First-principles data

## GdPt (#62)
HSEsol results
atomic volume: 22.1 Å³/atom
measured: volume = 22.25 Å³/atom (diffraction)

## RhSn2 (#140)
HSE06+D3 results
atomic volume: 18.5 Å³/atom
measured: volume = 19.37 Å³/atom (diffraction)

## CeVO4 (I41/amd)
HSE06+D3 results
atomic volume: 14.4 Å³/atom
measured: volume = 14.73 Å³/atom (diffraction)

## A15 Zr3Au
r²SCAN+D4 results
atomic volume: 20.8 Å³/atom
measured: volume = 20.64 Å³/atom (diffraction)

## rock-salt ZrN
revPBE+D3 results
atomic volume: 11.7 Å³/atom
measured: volume = 11.99 Å³/atom (diffraction)

## rock-salt KCl (#225)
r2SCAN results
atomic volume: 31.1 Å³/atom
measured: volume = 30.94 Å³/atom (diffraction)

## Ag2VI3O11 (#61)
PBE+D3 results
atomic volume: 14.3 Å³/atom

## filled skutterudite CeFe4P12
PBE results
atomic volume: 13.9 Å³/atom

## ScAu2 (#139)
optB86b-vdW results
atomic volume: 18.2 Å³/atom

## LuCo3 (#166)
HSEsol results
atomic volume: 14.3 Å³/atom

## full-Heusler Ru2VGe
PET-OMATPES (a learned potential that was trained on r²SCAN), at its own relaxed structure and not DFT's results
atomic volume: 13.4 Å³/atom

## marokite (CaMn2O4)
r²SCAN+D4 results
atomic volume: 10.8 Å³/atom
measured: volume = 10.91 Å³/atom (300 K, diffraction)

## tetragonal scheelite BiVO4 (I41/a)
BLYP results
atomic volume: 13.6 Å³/atom
measured: BiVO4 (Pbcn): volume = 13.44 Å³/atom (diffraction)

## Na2CdGe2Se6 (Cc)
revPBE+D3 results
atomic volume: 26.2 Å³/atom
measured: volume = 27.11 Å³/atom (296 K, diffraction)

## Na2In2GeS6 (#9)
vdW-DF2 results
atomic volume: 27.4 Å³/atom
measured: volume = 25.07 Å³/atom (293 K, diffraction)

## gaspéite (NiCO3)
r²SCAN+U results
atomic volume: 9.0 Å³/atom
measured: volume = 8.98 Å³/atom (diffraction)

## alpha-NbO2
optB88-vdW results
atomic volume: 11.9 Å³/atom
measured: volume = 11.68 Å³/atom (diffraction)

## K2Mo2O7 (#2)
r²SCAN0 results
atomic volume: 15.8 Å³/atom
measured: volume = 15.79 Å³/atom (diffraction)

## Cs2AgBiBr6 (#225)
PBE results
atomic volume: 37.8 Å³/atom

## Cu2MnAl Heusler alloy
r²SCAN+D3 results
atomic volume: 12.6 Å³/atom
measured: volume = 13.17 Å³/atom (diffraction)

## LaOBr (#129)
HSE06+D3 results
atomic volume: 20.4 Å³/atom
measured: volume = 21.31 Å³/atom (diffraction)

## Gd(NO3)(OH)2 (#4)
PBE results
atomic volume: 10.7 Å³/atom
measured: volume = 10.11 Å³/atom (296 K, diffraction)

## PtTe (#166)
r²SCAN+D4 results
atomic volume: 23.0 Å³/atom
measured: volume = 22.65 Å³/atom (diffraction)

## CuAl2O4 spinel
HSE06+D3 results
atomic volume: 9.2 Å³/atom
measured: volume = 9.40 Å³/atom (diffraction)

## rhombohedral Bi2Se3 (#166)
r²SCAN+D3 results
atomic volume: 29.1 Å³/atom
measured: volume = 28.38 Å³/atom (diffraction)

## cristobalite-type BPO4 (#82)
r2SCAN results
atomic volume: 10.5 Å³/atom
measured: volume = 10.38 Å³/atom (diffraction)

## zinc-blende GaSb
LAK results
atomic volume: 30.8 Å³/atom

## LiAlSi2O6 (#15)
B3LYP results
atomic volume: 9.9 Å³/atom
measured: volume = 9.71 Å³/atom (293 K, diffraction)

## Li2BeF4 (#148)
r2SCAN results
atomic volume: 10.8 Å³/atom
measured: volume = 10.82 Å³/atom (diffraction)

## Zr5Pb3 (#193)
PET-MAD (a learned potential that was trained on r²SCAN), at its own relaxed structure and not DFT's results
atomic volume: 23.6 Å³/atom
measured: volume = 23.04 Å³/atom (diffraction)

## L12 NbRh3
AM05 results
atomic volume: 14.1 Å³/atom
measured: volume = 14.34 Å³/atom (diffraction)

## Ni2P (P-62m)
optB88-vdW results
atomic volume: 11.3 Å³/atom
measured: volume = 11.17 Å³/atom (diffraction)